Calculated properties

crystal  space group  case  functional  remark  result  expt.
NbMo3N4  P-6m2  -2% biaxial strain in the (10-10) plane  r²SCAN  -  cell parameter along the c axis 11.21 Å; density 9.095 g cm⁻³; average nearest-neighbor distance 2.149 Å; shortest N–X distance (X in the first shell) 2.121 Å; first-shell N bond distance (max.) 2.203 Å; out-of-plane strain normal to (10$\bar{1}$0) 1.441 %  -
AlIn$_2$ScO$_6$  R3  -  vdW-DF-C09  -  electron band mass 0.29 m_e  -
ordered HfS$_{1.75}$Se$_{0.25}$  Pm  -  PET-OMAD-S+D3(BJ) (machine-learned potential)  -  formation energy from the elements -1.7 eV per atom  -
ordered MoSe$_{0.25}$Te$_{1.75}$  P3m1  -  vdW-DF-cx  doubtful: it includes the strain energy of another functional's geometry  formation energy from the elements -0.3 eV per atom  -
Al$_2$NbTi  P4/mmm  -  GGA-PBE  doubtful  Fermi-surface average of v$_F$ 3.686 10⁵ m/s  -
ordered Sn$_{0.25}$Ge$_{0.5}$Si$_{0.25}$O$_2$  C2/m  biaxially strained by +1% in the (001) plane  HSE06@PBE  -  theoretical smallest direct gap 3.641 eV  -
MgSrSe$_2$  R$\bar{3}$m  biaxially strained by -2.25% in the (0001) plane  GGA-PBEsol  without LO-TO splitting  ω$_{max}$(Γ) 263 cm^-1  -
Sn$_5$Ge$_6$Si$_3$  R3m  biaxially strained by -1% in the (0001) plane  GGA-PBEsol  -  energy difference ΔE with respect to the unstrained lattice 2.472 meV atom⁻¹; half-trace of the in-plane stress tensor (compression negative) -1.435 GPa  -
NiO  F$\bar{4}$3m  -  rigid-ion Morse (force field)  -  modulus of rigidity (Hill average) 33.75 GPa; Hill Young's modulus E$_H$ 93.88 GPa; elastic constant C$_{11}$ 160.4 GPa; elastic constant C$_{12}$ 135.0 GPa; elastic constant C$_{44}$ 63.27 GPa  NiO (Fm-3m): shear modulus 84 GPa (298 K, fully dense), Young's modulus 220 GPa (298 K, fully dense)
B-Ta$_2$O$_5$  -  biaxially strained by +1.5% in the (010) plane  PET-MAD-S 1.6 (machine-learned potential)  -  atomic volume 12 Å3/atom  unstrained Ta2O5 (Pmmm): volume 12.73 Å³/atom (diffraction)
Ti$_2$SnBaO$_6$  P4/mmm  -  GGA-PBEsol  -  theoretical band-gap energy 1.4 eV  -
ordered CuAl$_{0.5}$Ga$_{0.5}$O$_2$  P$\bar{3}$m1  -  GGA-PBE  -  wavenumber of the lowest-lying optical phonon at the Brillouin zone centre (negative if imaginary) 61.78 cm^-1; average high-frequency dielectric constant 5.643  -
alpha-Mg$_2$SiO$_4$  -  2.5 GPa  r²SCAN  -  electron band mass 0.43 m_e  -
Co3Au3Sn2  R-3m  -  GGA-PBEsol  -  unit-cell parameter a 4.086 Å; density 12.74 g cm⁻³; average nearest-neighbor distance 2.568 Å  -
ordered Sn$_{0.5}$Ge$_{0.5}$O$_2$  Pmn2$_1$  -  GW (G0W0@PBE)  -  theoretical smallest direct gap 2.628 eV  -
Zr$_2$HfN$_3$  P$\bar{3}$m1  uniaxial ε_[11$\bar{2}$0] = +2.4%, ε$_⊥$ = 0  GGA-PBEsol  -  theoretical band-gap energy 0.0 eV  -
ordered Ga$_{1.5}$Al$_{0.5}$NAs  P3m1  -  PBE+D3(BJ)  -  atomic volume 17 Å3/atom  -
In$_2$ZnSiO$_6$  P$\bar{6}$m2  -  PBE+D3(BJ)  -  theoretical band-gap energy 0.0 eV  -
SiC  P-6m2  +2% uniaxial strain along [1-100]  DFT-LDA  -  electron band mass 0.34 m_e  unstrained SiC (phase not stated): electron mass 0.6 m_e
delta-WN  -  +3.6% [11$\bar{2}$0]/[0001] shear strain  PET-OMAD-S (machine-learned potential)  -  energy difference ΔE with respect to the unstrained lattice 3.143 meV atom⁻¹; shearing stress 2.680 GPa  -
TiSi$_2$O$_6$  C222  -  GGA-PBE  -  unit-cell parameter a 5.200 Å; b-axis length 9.513 Å; cell parameter along the c axis 5.874 Å; density 2.286 g cm⁻³; average nearest-neighbor distance 1.658 Å; shortest Si–X distance (X in the first shell) 1.634 Å  -
ordered In$_{0.25}$Ga$_{0.75}$Sb  R3m  8 GPa  r²SCAN  -  theoretical band-gap energy 0.5 eV  In0.25Ga0.75Sb (alloy, F-43m) at ambient pressure: band gap 0.5 eV (polycrystal, 300 K, electrical and optical)
Mg$_3$Sb$_2$P$_4$  P$\bar{4}$3m  -  r²SCAN  -  atomic volume 26 Å3/atom  -
WSnO$_5$  Pmn2$_1$  6 GPa  PBE0@PBE  -  theoretical band-gap energy 3.2 eV  -
AlIn$_2$P$_2$As  P3m1  1 GPa  GW (G0W0@PBE)  -  theoretical smallest direct gap 1.481 eV  -
Nb$_5$TaN$_6$  C2/m  biaxially strained by -2% in the (001) plane  GGA-PBEsol  -  DOS near E$_F$ (about ±0.4 eV) 0.376 states/eV per atom; half-trace of the in-plane stress tensor (compression negative) -15.13 GPa  -
GaAs  P63/mmc  at 8 GPa  PBE+D3(BJ)  -  atomic volume 17 Å3/atom  GaAs (F-43m) at ambient pressure: volume 22.59 Å³/atom (diffraction)
cubic perovskite CaCsF$_3$  Pm$\bar{3}$m  -  GGA-PBEsol  -  electron band mass 0.45 m_e  -
ordered Ta$_{0.5}$Nb$_{0.5}$WSi$_4$  Cmm2  ordering with Cmm2 symmetry, 25% of pairs unlike  GGA-PBEsol  -  theoretical band-gap energy 0.0 eV  -
SrCd2As2  P-3m1  +3% uniaxial strain along [1-100], other dimensions held  PET-MAD-S 1.6 (machine-learned potential)  -  wavenumber of the lowest-lying optical phonon at the Brillouin zone centre (negative if imaginary) 58.64 cm^-1  -
ordered In$_{0.25}$Ga$_{0.25}$Sc$_{0.5}$N  R3m  biaxially strained by +1.5% in the (0001) plane  GGA-PBE  -  atomic volume 15 Å3/atom  -
HfSnO4  Pmmn  at 8 GPa  GGA-PBEsol  -  atomic volume 11 Å3/atom  -